Compound & Space group & Case & Functional & Remark & Result & experimental value \\
\hline
Hg$_{2}$CdSeTe$_{2}$ & Imm2, orthorhombic & under 3 GPa pressure & DFT-PBEsol & - & volume 30.5 Å³ per atom & - \\
SrCo$_{2}$Ga$_{2}$ & I4/mmm, tetragonal & - & DFT-PBEsol & - & elastic constant C33 84.22 GPa; elastic constant C44 37.50 GPa; Poisson's ratio (Hill average) 0.274; longitudinal speed of sound in a polycrystal 4.309 km/s; transverse speed of sound in a polycrystal 2.406 km/s; elastic Debye temperature 308.1 K & - \\
VSn & I4/mmm, tetragonal & - & DFT-HSE06 & - & density of states within about 0.2 eV of the Fermi level 0.513 states/eV per atom; mean Fermi velocity 4.201 10⁵ m/s & - \\
Cd$_{2}$HgSSe$_{2}$ & P3m1, trigonal & - & PBEsol+D3(BJ) & - & bulk modulus 59 GPa & - \\
La$_{2}$Fe$_{2}$Al$_{2}$C & C2/m, monoclinic & biaxial ε$_{∥}$ = -0.8%, (001) plane & DFT-HSE06 & without LO-TO splitting & highest zone-center phonon frequency 796 cm⁻¹ & - \\
HfAuLi2 & F-43m & - & DFT (LDA) & without LO-TO splitting & highest zone-center phonon frequency 407 cm⁻¹ & - \\
CrMo$_{3}$Ru$_{2}$ & R$\bar{3}$m, rhombohedral & +2.4% (11$\bar{2}$0) biaxial strain, out-of-plane dimension fixed & DFT-PBEsol & doubtful & density of states within about 0.2 eV of the Fermi level 0.742 states/eV per atom & - \\
CeCuGe & P6$_{3}$/mmc, hexagonal & +1.6% (0001) biaxial strain, out-of-plane dimension fixed & DFT-r2SCAN & - & net magnetic moment 0.34 μB per atom & unstrained CeCuGe (P63/mmc): saturation moment per atom = 0.4 μB (powder, 4.2 K, magnetization to 35 T extrapolated to zero field) \\
MgHg$_{3}$S$_{3}$Se & R3m, rhombohedral & - & DFT (LDA) & - & formation energy -0.54 eV per atom & - \\
VWMo$_{2}$Si$_{8}$ & Pmmm, orthorhombic & - & DFT-r2SCAN & - & resistivity at 300 K 29.1 μΩ cm & - \\
Ba$_{6}$MgZnS$_{8}$ & R32, rhombohedral & - & HISS+SOC & - & volume 29.3 Å³ per atom & - \\
Ti$_{3}$Ru$_{4}$Ta & Pmmm, orthorhombic & - & MACE-MPA-0 (machine-learned potential) & - & volume 14.9 Å³ per atom & - \\
BeO & F-43m & - & B3PW91 & - & theoretical band gap 9.00 eV & BeO (P63mc): band gap = 10.6 eV \\
CoSbS & P213 & - & PBEsol+DMFT & - & largest lasting moment of a d shell in the paramagnet 0.049 μB; largest instantaneous moment of a d shell 1.337 μB & - \\
Co$_{2}$NiAl$_{3}$ & C2/m, monoclinic & - & DFT (LDA) & - & lowest optical phonon at the zone centre (negative if imaginary) 169.2 cm⁻¹ & - \\
Nb$_{2}$VRh & P4/mmm, tetragonal & biaxial ε$_{∥}$ = +3%, (001) plane & DFT-HSE06 & - & theoretical band gap 0.00 eV & - \\
Sb$_{3}$AlN$_{3}$P & P3m1, trigonal & - & SCAN+rVV10 & - & volume 18.8 Å³ per atom & - \\
NiO & R$\bar{3}$m, rhombohedral & -2.25% [11$\bar{2}$0] uniaxial strain & SevenNet-l3i5 (machine-learned potential) & - & volume 9.3 Å³ per atom & unstrained NiO (Fm-3m): volume = 9.11 Å³/atom (diffraction) \\
Y$_{2}$In$_{2}$S & R$\bar{3}$m, rhombohedral & - & HSE12s+SOC & - & theoretical band gap 0.00 eV & - \\
Ge$_{3}$C & P$\bar{4}$m2, tetragonal & - & DFT-r2SCAN & - & volume 17.0 Å³ per atom & - \\
Bi$_{2}$AsS & R$\bar{3}$m, rhombohedral & - & PET-MAD-S 1.6 (machine-learned potential) & doubtful: it relaxed to a cell whose proportions differ from the given one's by over 8% & lowest optical phonon at the zone centre (negative if imaginary) 63.74 cm⁻¹ & - \\
SrGa$_{4}$O$_{7}$ & C2/c, monoclinic & +0.8% [001] uniaxial strain & DFT-PBEsol & - & volume 14.3 Å³ per atom & unstrained SrGa4O7 (C2/c): volume = 14.11 Å³/atom (diffraction) \\
NaLiO & Cmmm, orthorhombic & - & AFQMC & - & cohesive energy 3.441 eV/atom & - \\
MnFe$_{2}$Ga & Fm$\bar{3}$m, cubic & same cell size and shape as MnFe$_{2}$Si & DFT-r2SCAN & doubtful; without LO-TO splitting & highest zone-center phonon frequency 346 cm⁻¹ & - \\
Mo4AlSnC2 & P-6m2 & - & DFT-r2SCAN & - & volume 14.0 Å³ per atom & - \\
CsYSe$_{2}$ & P$\bar{3}$m1, trigonal & - & DFT-PBEsol & - & lowest optical phonon at the zone centre (negative if imaginary) 47.33 cm⁻¹; mean electronic relative permittivity 5.779; mean lattice thermal conductivity at 300 K 2.274 W/(m K); lattice thermal conductivity across the c axis at 300 K 2.683 W/(m K); lattice thermal conductivity along the c axis at 300 K 1.455 W/(m K); mean lattice thermal conductivity at 300 K with a single isotope of each element 2.284 W/(m K) & - \\
ordered Mo$_{0.75}$W$_{0.25}$O$_{3}$ & P1, triclinic & biaxial ε$_{∥}$ = -1.5%, (001) plane & DFT-r2SCAN & doubtful: two programs disagree under PBEsol & shortest distance from W to its first shell of neighbours 1.734 Å; longest distance from W to its first shell of neighbours 2.305 Å & - \\
Ba$_{2}$AuCuAl$_{6}$ & R$\bar{3}$m, rhombohedral & - & DFT-PBEsol & - & bulk modulus 61 GPa & - \\
Sc$_{4}$Bi$_{3}$SbSe$_{4}$ & I4mm, tetragonal & - & N12 & - & density of states within about 0.4 eV of the Fermi level 0.461 states/eV per atom; energy of mixing from ScSbSe and ScBiSe in the P4/nmm structure 2.900 meV/atom & - \\
Mn2OsSi & F-43m & - & PET-OMat-S (machine-learned potential) & not the ground state & lowest optical phonon at the zone centre (negative if imaginary) 225.4 cm⁻¹ & - \\
ZrRh$_{2}$Li & P4/mmm, tetragonal & - & PET-OMat-S (machine-learned potential) & - & formation energy -0.61 eV per atom & - \\
TiTaNbIr & F-43m & -1% biaxial strain in the (001) plane & DFT-PBEsol & - & density of states within about 0.2 eV of the Fermi level 0.718 states/eV per atom; mean Fermi velocity 3.747 10⁵ m/s; energy relative to the unstrained cell 3.817 meV/atom; mean in-plane stress, positive in tension -4.018 GPa & - \\